{"formula": "Fe2Sn", "sg": "P63/mmc", "xc": "DFT (PBEsol)", "enthalpy of formation [eV/atom]": 0.18}
{"formula": "MnIr₂Al₃", "sg": "P4/mmm", "case": "(110)-plane biaxial strain: -1.2%", "xc": "PBEsol+DMFT", "largest lasting magnetic moment of any d shell in the paramagnetic regime [Bohr magnetons]": 1.566, "largest instantaneous d-shell moment m_inst [Bohr magnetons]": 2.328, "quasiparticle mass renormalization": 2.858}
{"formula": "MnC₁₈N₅H₁₆O₄", "sg": "P-1", "case": "[001] axis strained by +4.5%, remaining dimensions unchanged", "xc": "r2SCAN+SOC", "computed band gap [eV]": 1.32}
{"formula": "Mn₆Zn₇", "sg": "R-3m", "xc": "r2SCAN meta-GGA", "remark": "not the ground state", "density [g/cm^3]": 6.892, "mean nearest-neighbor separation [Å]": 2.576, "lattice parameter a [Å]": 4.935, "c-axis lattice parameter [Å]": 26.98, "average distance from the Mn site to the atoms in its nearest-neighbour shell [Å]": 2.917}
{"formula": "Sr4PbTe5", "sg": "I4/mmm", "xc": "r2SCAN meta-GGA", "enthalpy of formation [eV/atom]": -1.73}
{"formula": "C₁₈H₁₀Cl₂", "sg": "P-1", "xc": "HSE06+D3(BJ)", "volume [A^3/atom]": 10.4, "experimental value": "volume = 10.80 Å³/atom (293 K, diffraction)"}
{"formula": "Hf₃NbC₂Si₂", "sg": "P3m1", "xc": "EV93", "electronic density of states near the Fermi level (within about 0.4 eV) [states/eV per atom]": 0.402}
{"formula": "TiRe2S4Se2", "sg": "P3m1", "case": "at 2 GPa", "xc": "rev-vdW-DF2", "electronic density of states near the Fermi level (within about 0.2 eV) [states/eV per atom]": 0.689}
{"formula": "Ca₂AgAuAs₂", "sg": "P-6m2", "xc": "HSE06 hybrid DFT", "remark": "doubtful: it includes the strain energy of another functional's geometry", "enthalpy of formation [eV/atom]": -0.89}
{"formula": "Cs3KF4", "sg": "R3m", "xc": "SevenNet-l3i5 (machine-learned potential)", "minimum optical phonon frequency ω_min at the Γ point (imaginary modes negative) [cm-1]": 43.95}
{"formula": "Sr₂ZnNSb", "sg": "P2₁/m", "xc": "HSE06 hybrid DFT", "computed band gap [eV]": 1.00}
{"formula": "NdNiAl₂", "sg": "Cmcm", "case": "+1% [001] uniaxial strain", "xc": "PET-OMat-S (machine-learned potential)", "volume [A^3/atom]": 19.1}
{"formula": "Ni₄Au₂Ag₃", "sg": "C2/m", "case": "in the Pd₄Au₂Ag₃ lattice", "xc": "DFT (PBEsol)", "remark": "doubtful", "electronic density of states near the Fermi level (within about 0.2 eV) [states/eV per atom]": 1.342}
{"formula": "KBe₂F₅", "sg": "C2", "case": "-1% [001] uniaxial strain", "xc": "HSE06 hybrid DFT", "computed band gap [eV]": 9.49}
{"formula": "Zr₂TiS₄Se₂", "sg": "P3m1", "xc": "SevenNet-l3i5+D3(BJ) (machine-learned potential)", "volume [A^3/atom]": 21.6}
{"formula": "Pb2STe", "sg": "P2/m", "xc": "DFT (PBEsol)", "volume [A^3/atom]": 29.7}
{"formula": "TaTi3Co12", "sg": "Immm", "case": "at 1.5 GPa", "xc": "r2SCAN meta-GGA", "remark": "doubtful", "maximum first-shell Ti–neighbour separation r_max [Å]": 2.596, "relative volume change [%]": -0.774}
{"formula": "Cr₃Se₄", "sg": "P-1", "case": "(001)-plane biaxial strain: -1.5%", "xc": "DFT (PBEsol)", "maximum first-shell Cr–neighbour separation r_max [Å]": 2.580, "strain perpendicular to the (001) plane [%]": 1.304}
{"formula": "GeSe2", "sg": "I-42d", "case": "at 4 GPa", "xc": "HSE06 hybrid DFT", "lattice parameter a [Å]": 5.415, "c-axis lattice parameter [Å]": 9.923, "density [g/cm^3]": 5.264, "mean nearest-neighbor separation [Å]": 2.347, "shortest Se–neighbor distance in the first coordination shell [Å]": 2.347, "maximum first-shell Se–neighbour separation r_max [Å]": 2.347, "experimental value": "GeSe2 (I-42d) at ambient pressure: a = 5.731, c = 9.691 Å (powder X-ray diffraction); GeSe2 (amorphous) at ambient pressure: density = 4.16 g/cm³ (293 K)"}
{"formula": "Ti₃Ga", "sg": "I4/mmm", "case": "(001)-plane biaxial strain: +3%", "xc": "r2SCAN meta-GGA", "strain perpendicular to the (001) plane [%]": -2.698}
{"formula": "Zr₂Nb₂CN₃", "sg": "Imm2", "xc": "PBEsol+DMFT", "largest lasting magnetic moment of any d shell in the paramagnetic regime [Bohr magnetons]": 0.160, "largest instantaneous d-shell moment m_inst [Bohr magnetons]": 1.617, "quasiparticle mass renormalization": 1.120}
{"formula": "Ni₆InGaN", "sg": "I-4m2", "xc": "r2SCAN meta-GGA", "volume [A^3/atom]": 11.3}
{"formula": "tetradymite (Bi2Te2S)", "sg": "R-3m", "xc": "BEEF-vdW", "computed band gap [eV]": 0.58, "experimental value": "band gap = 0.22 eV (polycrystal, from the Seebeck coefficient against temperature)"}
{"formula": "dimorphite (tetraarsenic trisulfide)", "case": "(001)-plane biaxial strain: +1%", "xc": "r2SCAN+D3(BJ)", "volume [A^3/atom]": 26.6, "experimental value": "unstrained As4S3 (Pnma): volume = 26.28 Å³/atom (diffraction)"}